Computed values

triclinic C$_{10}$H$_{9}$BrN$_{4}$S in No. 2; HSE06; calculated least direct gap 3.29 eV; calculated band gap with spin-orbit coupling 3.25 eV
KPb2NpBr8 in P2/m; HSE06; calculated least direct gap 3.14 eV
triclinic Co$_{2}$Fe$_{3}$P$_{6}$TeO$_{24}$ in No. 1; HSE06; calculated least direct gap 2.15 eV; calculated band gap with spin-orbit coupling 1.31 eV
monoclinic Cs$_{2}$MnP$_{4}$O$_{12}$ in No. 14; HSE06; calculated least direct gap 5.71 eV
tetragonal Mg$_{3}$SnTe$_{4}$ in No. 121; HSE06; calculated least direct gap 2.10 eV; calculated band gap with spin-orbit coupling 1.40 eV; calculated least direct gap with spin-orbit coupling 2.01 eV
monoclinic K$_{2}$PuO$_{2}$F$_{4}$ in No. 12; HSE06; calculated least direct gap 4.02 eV
triclinic C$_{15}$H$_{11}$Cl$_{2}$NO$_{4}$ in No. 2; HSE06; calculated least direct gap 2.85 eV; calculated band gap with spin-orbit coupling 2.82 eV
monoclinic BaAg$_{2}$SnSe$_{2}$S$_{2}$ in No. 5; HSE06; calculated least direct gap 1.54 eV; calculated band gap with spin-orbit coupling 1.12 eV; calculated least direct gap with spin-orbit coupling 1.54 eV
orthorhombic Ba$_{4}$SbAsO in No. 63; r2SCAN+rVV10; calculated least direct gap 0.92 eV; calculated band gap with spin-orbit coupling 0.79 eV
cubic SrPd$_{3}$O$_{4}$ in No. 223; HSE06; calculated least direct gap 0.31 eV; calculated band gap with spin-orbit coupling 0.23 eV; calculated least direct gap with spin-orbit coupling 0.23 eV; vs expt.: band gap 0.22 eV (cubic NaPt3O4-type, ceramic, transport measurements)
monoclinic C$_{13}$H$_{16}$O$_{4}$S$_{2}$ in No. 4; r2SCAN+rVV10; calculated least direct gap 4.54 eV
monoclinic Y$_{2}$Ag$_{3}$ScS$_{6}$ in No. 12; HSE06; calculated least direct gap 2.87 eV; calculated band gap with spin-orbit coupling 2.52 eV
tetragonal SrEuCu$_{2}$S$_{2}$F$_{2}$ in No. 99; HSE06; calculated least direct gap 2.30 eV
stillwellite-type BaBAsO$_{5}$; HSE06; calculated least direct gap 5.82 eV; calculated band gap with spin-orbit coupling 5.82 eV
monoclinic C$_{5}$H$_{4}$NO$_{3}$PSn in No. 14; HSE06; calculated least direct gap 3.91 eV; calculated band gap with spin-orbit coupling 3.89 eV; calculated least direct gap with spin-orbit coupling 3.91 eV
Se in C2/c; HSE06; calculated least direct gap 1.17 eV; calculated band gap with spin-orbit coupling 0.97 eV; vs expt.: Se (P3221): smallest direct gap 1.95 eV (at an unstated temperature); Se (hexagonal selenium, P3121): band gap 1.8 eV (quoted experimental value)
trigonal NaAgTcCl$_{6}$ in No. 163; r²SCAN; calculated least direct gap 1.75 eV
PtGeO4 in C2/m; HSE06; calculated least direct gap 3.69 eV; calculated band gap with spin-orbit coupling 3.60 eV; calculated least direct gap with spin-orbit coupling 3.71 eV
Hg3ZrS2Cl6 in P-3m1; HSE06; calculated least direct gap 4.13 eV; calculated band gap with spin-orbit coupling 3.90 eV; calculated least direct gap with spin-orbit coupling 4.10 eV
Fr2TlYBr6 in Fm-3m; HSE06; calculated least direct gap 4.42 eV; calculated band gap with spin-orbit coupling 4.17 eV; calculated least direct gap with spin-orbit coupling 4.17 eV
monoclinic Ca$_{3}$MgNp$_{2}$N$_{6}$ in No. 12; r²SCAN; calculated least direct gap 0.44 eV; calculated band gap with spin-orbit coupling 0.30 eV
RbPtPaTe3 in Cmcm; HSE06; calculated least direct gap 0.95 eV; calculated band gap with spin-orbit coupling 0.87 eV; calculated least direct gap with spin-orbit coupling 0.96 eV
monoclinic CsCaTiCl$_{6}$ in No. 5; HSE06; calculated least direct gap 2.79 eV
trigonal CeMgInCl$_{6}$ in No. 163; HSE06; calculated least direct gap 4.42 eV
LiSr2(CN2)I3 in Fd-3m; HSE06; calculated least direct gap 5.30 eV; calculated band gap with spin-orbit coupling 4.99 eV; calculated least direct gap with spin-orbit coupling 4.99 eV
C14H11BrN2O4 in P-1; HSE06; calculated least direct gap 2.60 eV; calculated band gap with spin-orbit coupling 2.58 eV
tetragonal Cs$_{2}$AtBr$_{7}$ in No. 139; HSE06; calculated least direct gap 2.25 eV; calculated band gap with spin-orbit coupling 1.92 eV; calculated least direct gap with spin-orbit coupling 2.07 eV
ZnSnO3 in Pnma; HSE06; calculated least direct gap 3.12 eV; calculated band gap with spin-orbit coupling 3.09 eV; calculated least direct gap with spin-orbit coupling 3.12 eV; vs expt.: ZnSnO3 (R-3): optical gap 3.7 eV (at an unstated temperature, by optical absorption), band gap 3.7 eV (powder, optical absorption)
Fr2Cu3ZrF12 in R-3m; r²SCAN; calculated least direct gap 1.26 eV; calculated band gap with spin-orbit coupling 1.25 eV
triclinic ZnMnP$_{2}$O$_{7}$ in No. 2; HSE06; calculated least direct gap 5.12 eV
monoclinic C$_{12}$H$_{6}$O$_{2}$S$_{2}$ in No. 14; HSE06; calculated least direct gap 2.56 eV; calculated band gap with spin-orbit coupling 2.51 eV
Ca8As5Cl in I-4; HSE06; calculated least direct gap 2.03 eV; calculated band gap with spin-orbit coupling 1.96 eV